| Formula | Space group | System | Functional | Remark | Electron work function [eV] | observed |
|---|---|---|---|---|---|---|
| (11-20) rhombohedral CoAl surface | R-3m | 6.7 Å thick film | PBEsol | - | 4.20 | - |
| Hf2SSe2Te | Pm | sheet, 1 layer | PBE+D3(BJ) | - | 4.81 | - |
| (11-20) rhombohedral CoAuSi$_4$ surface | R-3m | 3.9 Å thick film | PBEsol | - | 4.65 | - |
| rhombohedral Bi$_3$Se$_4$ | R-3m | two-dimensional (2D) nanosheet, 2 monolayers | LDA | - | 4.80 | - |
| Ni3Ga | - | (111) film, about 8 Å thick | r2SCAN | doubtful | 4.83 | - |
| MoSSe | - | chlorine replacing selenium (Cl$_{\mathrm{Se}}$) in a sheet, 12.5% Cl substitution | PBEsol | doubtful | 3.99 | - |
| (110) orthorhombic IrPtGeSi surface | Pmc2$_1$ | 9.3 Å thick film | LDA | - | 4.81 | - |
| (001) bcc Fe surface | Im-3m | 11.3 Å thick film | RPBE | - | 3.20 | work function = 4.67 eV ((001) face) |
| (11-20) rhombohedral CuCrS$_2$ surface | R3m | 6.9 Å thick film | WC | - | 4.84 | - |
| WCu | P4/mmm | (110) surface, 14.9 Å film | PBE | - | 4.41 | - |
| Ni2GeSi | Pmc21 | (010) surface, 16.9 Å film | PBEsol | - | 4.44 | - |
| AgIn | P-6m2 | (11-20) surface, 11.1 Å film | vdW-DF-cx | - | 3.89 | - |
| YPtCd | - | slab cut parallel to the (110) plane, thickness ≈ 8 Å, Zn substituted for the outermost Cd | PBEsol | - | 3.64 | - |
| ZrNbC2 | R-3m | (11-20) surface, 8.1 Å film | PBE | - | 3.48 | - |
| Mo$_3$SeS$_5$ | - | bromine replacing sulfur (Br$_{\mathrm{S}}$) (site 1 of 3) in a sheet, 5% Br substitution | PBE | doubtful | 3.94 | - |
| (001) orthorhombic Hf$_2$ZrC$_3$ surface | Immm | 4.9 Å thick film | PBE | - | 3.60 | - |